DFT results

HSE06@PBE run on trigonal GaAl2Sb3(11-20) slab (P3m1, #156), 8.8 Å slab finished: calculated smallest direct gap = 1.689 eV
hybrid DFT (HSE06) run on trigonal GaAl2As2Sb (P3m1, #156) finished: calculated smallest direct gap = 0.692 eV
HSE06@PBE run on orthorhombic BaCO3 (barium carbonate) (Pnma, #62), (001) surface plane, 4.4 Å slab finished: calculated smallest direct gap = 5.096 eV
PBE0@PBE run on rock salt thallium bromide(001) slab (Fm-3m, #225), 6.8 Å slab finished: calculated smallest direct gap = 4.604 eV [experimental value: bulk TlBr (Pm-3m): smallest direct gap = 3.05 eV (optical)]
DFT (r2SCAN) run on zinc blende aluminum nitride finished: calculated smallest direct gap = 4.767 eV [experimental value: AlN (F-43m): smallest direct gap = 5.93 eV (film, spectroscopic ellipsometry)]
DFT (LDA) run on MgZnO2 (P3m1), (11-20) surface, 6.5 Å film finished: calculated smallest direct gap = 2.204 eV [experimental value: MgZnO2 (alloy, P63mc): band gap = 4.5 eV (film)]
HSE06@PBE run on Ga5P2As3 (Imm2), (100) surface, 3.9 Å film (remark: doubtful: the k-points may have missed a band edge, or a crossing of bands) finished: calculated smallest direct gap = 2.427 eV [experimental value: bulk GaAs0.6P0.4 (alloy, F-43m): band gap = 1.91 eV (300 K)]
DFT (PBE) run on rock salt lithium chloride(001) slab, 7.7 Å slab finished: calculated smallest direct gap = 5.859 eV [experimental value: bulk LiCl (NaCl structure, Fm-3m): band gap = 9.4 eV]